Computed values

When Cr2MoFe6Si3 [Immm] is calculated with PBEsol, the density of states within about 0.4 eV of the Fermi energy is 1.018 states/eV per atom, the spin polarization ratio near the Fermi energy is 78.36 %, the highest phonon frequency at q = 0 for the cell used in the calculation is 387.4 1/cm and the maximum spin magnetic moment on a single atom is 1.486 μ_B.
We ran vdW-DF-cx on La2Y2PSbBi2 [P2/m] and found that its density of states within about 0.4 eV of the Fermi energy is 0.213 states/eV per atom.
When WGe5C6 [C222] is calculated with HSEsol, the density of states within about 0.4 eV of the Fermi energy is 0.261 states/eV per atom.
When Ta3Te2 [I4/mmm] is calculated with r²SCAN, the density of states within about 0.4 eV of the Fermi energy is 0.510 states/eV per atom.
When Ti2Al5Ag [Amm2] is calculated with LAK, the density of states within about 0.4 eV of the Fermi energy is 0.416 states/eV per atom, the spin polarization ratio near the Fermi energy is -0.12 % and the maximum spin magnetic moment on a single atom is 0.358 μ_B.
We ran HSE06 on CoGe [Pnma] (cell parameters taken from CoSi) and found that its density of states within about 0.4 eV of the Fermi energy is 0.155 states/eV per atom, its spin polarization ratio near the Fermi energy is 8.54 %, its highest phonon frequency at q = 0 for the cell used in the calculation is 393.4 1/cm and its maximum spin magnetic moment on a single atom is 0.715 μ_B.
When WGeO4 [I41md] is calculated with PBEsol, the density of states within about 0.4 eV of the Fermi energy is 0.426 states/eV per atom, the G_VRH is 95.49 GPa, the E_VRH is 217.2 GPa, the highest phonon frequency at q = 0 for the cell used in the calculation is 767.7 1/cm, the VRH Poisson's ratio is 0.137 and the polycrystalline P-wave velocity is 5.257 km/s.
We ran r²SCAN on In7N3As3Sb [Imm2] and found that its density of states within about 0.4 eV of the Fermi energy is 0.127 states/eV per atom.
We ran rMS-RPBEl on RuSn [Pm-3m] (remark: doubtful) and found that its density of states within about 0.4 eV of the Fermi energy is 0.368 states/eV per atom.
We ran r²SCAN+D3(BJ) on rutile RuO2 and found that its density of states within about 0.4 eV of the Fermi energy is 0.597 states/eV per atom, its direction-averaged ωp is 3.466 eV, its unscreened plasma energy in the basal plane is 3.520 eV, its free-carrier plasma energy in the c direction is 3.353 eV, its (ρλ)_avg over directions is 13.93 10⁻¹⁶ Ω m² and its (ρλ)_ab is 13.57 10⁻¹⁶ Ω m². As measured, it has a plasma energy of 5.22 eV (Drude term of Drude-Lorentz fit, bulk) and a plasma energy of 3.16 eV (in the basal plane, reflectivity).
When Mg2OsRuO8 [P2] is calculated with optB86b-vdW, the density of states within about 0.4 eV of the Fermi energy is 0.501 states/eV per atom, the spin polarization ratio near the Fermi energy is 0.14 % and the maximum spin magnetic moment on a single atom is 1.260 μ_B.
When NaFeS2 [C2/m] is calculated with r²SCAN (remark: not the ground state; doubtful), the density of states within about 0.4 eV of the Fermi energy is 0.608 states/eV per atom and the highest phonon frequency at q = 0 for the cell used in the calculation is 469.6 1/cm.
We ran rVV10 on Y3LuZn2In2 [I4mm] and found that its density of states within about 0.4 eV of the Fermi energy is 0.681 states/eV per atom.
We ran PBEsol on Co2Si [Fm-3m] and found that its density of states within about 0.4 eV of the Fermi energy is 1.431 states/eV per atom.
When NiSe [Fm-3m] is calculated with PBEsol, the density of states within about 0.4 eV of the Fermi energy is 0.754 states/eV per atom and the highest phonon frequency at q = 0 for the cell used in the calculation is 181.8 1/cm.
When Mg2Pd3As [C2/m] is calculated with SOGGA11, the density of states within about 0.4 eV of the Fermi energy is 0.385 states/eV per atom.
We ran HSE06 on WO2 [Fm-3m] and found that its density of states within about 0.4 eV of the Fermi energy is 1.112 states/eV per atom.
We ran HSE06 on Co2RhNi3Zn6 [Immm] and found that its density of states within about 0.4 eV of the Fermi energy is 0.335 states/eV per atom.
When YNbSe4 [C2/c] ((010) plane strained biaxially by -2%) is calculated with r²SCAN+SOC, the density of states within about 0.4 eV of the Fermi energy is 0.086 states/eV per atom.
When YZn2 [Imma] is calculated with HSEsol, the density of states within about 0.4 eV of the Fermi energy is 0.489 states/eV per atom and the highest phonon frequency at q = 0 for the cell used in the calculation is 203.4 1/cm.
We ran LDA on Nb4S3Se5 [P3m1] (+1.2% uniaxial strain along [1-100]) and found that its density of states within about 0.4 eV of the Fermi energy is 0.744 states/eV per atom.
When InBiS2 [C2/m] (8 GPa) is calculated with HSE06, the density of states within about 0.4 eV of the Fermi energy is 0.115 states/eV per atom.
When Sn2Pb3Se6 [C2] (on the lattice of Sn2Ge3Se6) is calculated with HSE06, the density of states within about 0.4 eV of the Fermi energy is 0.159 states/eV per atom.
We ran SCAN on MgTi5Al2 [Cmmm] and found that its density of states within about 0.4 eV of the Fermi energy is 1.012 states/eV per atom.